formula	symmetry	case	theory	remark	calculated smallest direct gap [eV]	experiment
ordered Sc₀.₅Al₀.₂₅In₀.₂₅N	Cm, No. 8	-	BLYP	-	1.655	-
ZrGeO₄	I4₁/a, No. 88	(001) surface, d_slab = 7.9 Å	DFT (PBEsol)	-	3.914	-
InGa2Sb3	Imm2	(010) surface, 6.7 Å film	PBE+D3(BJ)	doubtful: the gap is so narrow that the bands may be crossed or inverted	0.878	-
ordered ScSbSe₀.₅Te₂.₅	Cm, No. 8	(010) surface, d_slab = 8.0 Å	DFT (PBE)	-	0.332	-
Sn2SiGe3	Imm2	(100) surface, 4.2 Å film, hydrogen-capped	DFT (PBEsol)	-	1.102	-
AlBAs₂	R3m, No. 160	(112̄0) surface, d_slab = 9.1 Å	hybrid DFT (HSE06)	-	1.479	-
Sn₂GeSTe₂	P3m1, No. 156	(112̄0) surface, d_slab = 6.3 Å	hybrid DFT (HSE06)	-	0.832	-
ordered WS₁.₅Se₀.₅	Pmc2₁, No. 26	2D sheet, 2-layer	HSEsol	-	1.950	-
YAlO₃	R3̄c, No. 167	-	DFT-LDA	-	5.026	-
BaCdAsF	P4/nmm, No. 129	-	PBE0@PBE	-	2.351	-
LiNbS₃	R3̄, No. 148	-	HSE06@PBE	-	2.148	-
BaS₂	C2/c, No. 15	-	HSE06@PBE	-	2.643	-
C	Fd3̄m, No. 227	(110) surface, 8.8 Å slab, dangling bonds saturated with H	hybrid DFT (HSE06)	-	2.826	bulk C (diamond, Fd-3m): smallest direct gap = 7.02 eV (single crystal, 295 K, type IIb, optical)
ordered Sc₀.₈In₀.₂N	Immm, No. 71	(010) surface, d_slab = 9.0 Å	hybrid DFT (HSE06)	-	1.885	-
MgO	Fm3̄m, No. 225	(001) surface, d_slab = 12.6 Å	DFT (PBEsol)	-	3.712	bulk MgO (rock-salt, Fm-3m): band gap = 7.8 eV (approximate)
ordered Zr₀.₅Ti₀.₅O₂	I4̄m2, No. 119	(100) surface, d_slab = 7.7 Å	DFT (r2SCAN)	-	3.783	bulk Zr0.5Ti0.5O2 (alloy, Pbcn): band gap = 3.65 eV (diffuse reflectance at room temperature)
rutile MgF2	P42/mnm	(001) surface, 10.8 Å film	PBE0@PBE	-	8.946	bulk MgF2 (P42/mnm): band gap = 12.4 eV (reflectance)
β-GaSe	-	2D sheet, 3-layer	HSE06@PBE	-	2.027	bulk GaSe (P63/mmc): smallest direct gap = 1.97 eV (powder, diffuse reflectance)
Ba3ZnP2S	P4/mmm	(110) surface, 9.9 Å film	HSE06@PBE	-	1.157	-
Sb₂Se₃	Pnma, No. 62	2D sheet, 2-layer	HSE03	-	1.201	bulk Sb2Se3 (orthorhombic, Pnma): smallest direct gap = 1.17 eV (298 K)
ordered Hf₀.₅Zr₀.₅SSe	Cm, No. 8	2D sheet, 3-layer	HSE06@PBE	-	1.354	-
In3GaN4	Cm	(010) surface, 8.6 Å film	SCAN	-	0.778	-
ordered Rb₀.₅K₀.₅Br₀.₅I₀.₅	P4/mmm, No. 123	-	DFT (PBE)	-	3.994	-
ordered Cd₀.₅Hg₀.₅S	P3m1, No. 156	-	PBE+D3(BJ)	-	0.450	-
CuPt-ordered Ga2PAs	R3m	(11-20) surface, 5.9 Å film	DFT (r2SCAN)	-	0.812	GaP0.5As0.5 (alloy, F-43m): smallest direct gap = 2.04 eV (polycrystal, 1e+17 carriers per cm³, 300 K, electroreflectance)
Ge₂Sc₂Se₂Te₃	Cm, No. 8	-	hybrid DFT (HSE06)	-	1.342	-
beta-NaFeO2-type ZnGeN₂	-	(010) surface, d_slab = 9.7 Å	HSE06@PBE	-	2.840	ZnGeN2 (Pna21): band gap = 3.4 eV (vapor-liquid-solid grown, photoluminescence)
ZrMo2O8	P-3m1	sheet, 2 layers	r2SCAN+D3(BJ)	-	3.734	-
GaAlNP	P3m1, No. 156	(112̄0) surface, d_slab = 7.0 Å	hybrid DFT (HSE06)	-	2.289	-
ordered Cd₀.₅Hg₀.₅S₀.₅Te₀.₅	P3m1, No. 156	(112̄0) surface, d_slab = 8.7 Å	DFT-LDA	-	1.057	-
WMoO6	Pmn21	sheet, 2 layers	r2SCAN+rVV10	-	2.649	-
ordered Ge₀.₅Si₀.₅O₂	Pmn2₁, No. 31	(100) surface, d_slab = 5.6 Å	HSE06@PBE	-	4.787	-